We ran r²SCAN+U on La2MgNiO6 (space group R-3, No. 148) and found that its bulk modulus is 168 GPa.

When Ca3Pd (space group Pnma, No. 62) is calculated with DFT-r2SCAN, the bulk modulus is 29 GPa.

When Ca2AuN (space group Cmcm) is calculated with DFT-r2SCAN, the bulk modulus is 65 GPa.

When GaMg14Zn (space group P-6m2, No. 187) is calculated with DFT-r2SCAN, the bulk modulus is 43 GPa.

When BPd6Zn2 (space group Fm-3m, No. 225) is calculated with DFT-r2SCAN, the bulk modulus is 169 GPa.

When orthorhombic Cr2Mo3O12 is calculated with r²SCAN+U, the bulk modulus is 42 GPa. Measurements on Cr2Mo3O12 (monoclinic P2_1/a (alpha), P21/c) find a bulk modulus of 28.7 GPa (high-pressure synchrotron powder XRD).

We ran DFT-r2SCAN on AuBe5-type Ni5Zr (space group F-43m, No. 216) and found that its bulk modulus is 197 GPa.

When cubic BP is calculated with r²SCAN+U+rVV10, the bulk modulus is 171 GPa. As measured, it has a bulk modulus of 170 GPa (zincblende).

We ran DFT-r2SCAN on chalcopyrite AgGaSe2 and found that its bulk modulus is 58 GPa. As measured, it has a bulk modulus of 54.8 GPa (chalcopyrite).

We ran r²SCAN+U+rVV10 on Cl6NbV (space group P2/m, No. 10) and found that its bulk modulus is 21 GPa.

When C2Nb2Th (space group C2/c, No. 15) is calculated with DFT-r2SCAN, the bulk modulus is 170 GPa.

We ran DFT-r2SCAN on scheelite-type KO4Re and found that its bulk modulus is 25 GPa. Experiment gives it a bulk modulus of 18 GPa.

We ran DFT-r2SCAN on cubic LaTiO3 (space group Pm-3m) and found that its bulk modulus is 200 GPa.

When FeRhS4 (space group P2_1/c, No. 14) is calculated with DFT-r2SCAN, the bulk modulus is 135 GPa.

When La3RuSi3 (space group C2/m, No. 12) is calculated with DFT-r2SCAN, the bulk modulus is 69 GPa.

When CHf2Tl MAX phase is calculated with DFT-r2SCAN, the bulk modulus is 138 GPa.